Simulation summary

Lu3InC (Pm-3m), -0.8% biaxial strain in the (110) plane | PET-OMat-S (machine-learned potential) | volume per atom 22 Å^3/atom
trigonal SiSe₂ (P3̄m1), at the lattice parameters of SiS₂ | HSE06+D3(BJ) | computed band gap E_g 0.6 eV [expt.: unstrained SiSe2 (phase not stated): band gap 2.4 eV]
tetragonal Sc₅RuAu₄ (P4/mmm) | PET-OMat-S (machine-learned potential) | formation energy per atom -0.8 eV atom⁻¹
monoclinic InScGe₂O₇ (C2), at the lattice parameters of YScGe₂O₇ | r2SCAN | average nearest-neighbor distance 1.828 angstrom | mean In-site bond distance (CN = 6) 2.223 angstrom
tetragonal Pt₅Co₂Sn (I4/mmm) | r2SCAN | v_t (polycrystal) 1.907 km/s | Θ_D (elastic) 260.0 K
Ta8SeS3 (I4mm), at 3 GPa | rev-vdW-DF2 | spectral reflectance at 589 nm 52.46 % | refractive index at 589 nm 3.034 | imaginary refractive index (589 nm) 3.042 | refractive index at 193 nm 1.933 | imaginary refractive index (193 nm) 2.637
monoclinic AgCo₄Ni₃ (C2/m) | r2SCAN | density of states N(E) averaged over approximately E_F ± 0.2 eV 1.007 states/eV per atom | degree of spin polarisation around E_F -72.39 % | maximum site-projected spin moment 1.960 Bohr magnetons
hexagonal RbIrS₂ (P6₃/mmc) | WC | hole conductivity effective mass (directional harmonic mean) 0.890 m_0
orthorhombic LaNiSn₂ (Cmcm) | r2SCAN | lattice constant a 4.530 angstrom | cell parameter along the b axis 18.30 angstrom | lattice parameter c 4.548 angstrom | mass per unit volume 7.663 g/cc | average nearest-neighbor distance 2.738 angstrom | shortest bond length from Ni to its first coordination sphere 2.481 angstrom
tetragonal Ta₃Pt₂ (I4/mmm), at the lattice parameters of Ta₃Au₂ | PBEsol | density of states N(E) averaged over approximately E_F ± 0.2 eV 0.731 states/eV per atom
CrIr2Ge (Fm-3m) | WC | total magnetic moment per atom 1.0 μB per atom
triclinic KAlSeS (P1̄), 71% unlike-species pairs, P1̄ ordering | PBEsol | total energy with respect to the C2-ordered phase -0.641 meV per atom
rhombohedral CdIn₂S₄ (R3m), at the lattice parameters of ZnIn₂S₄ | CAM-B3LYP | computed band gap E_g 3.4 eV [expt.: unstrained CdIn2S4 (Fd-3m): band gap 2.35 eV (single crystal, room-temperature optical absorption)]
tetragonal Sr₂FeMoO₆ (P4/mmm) | PBEsol+SOC | total magnetic moment per atom 0.3 μB per atom [expt.: Sr2FeMoO6 (tetragonal double perovskite, I4/m): saturation moment per atom 0.34 μB (ceramic, SQUID magnetometry)]
MnCoNi14 (Amm2), -1.2% uniaxial strain along [010] | PBEsol | volume per atom 10 Å^3/atom
anti-CdCl2-type Cs₂O | r2SCAN+D3(BJ) (remark: without LO-TO splitting) | ω_max(Γ) 280 cm^-1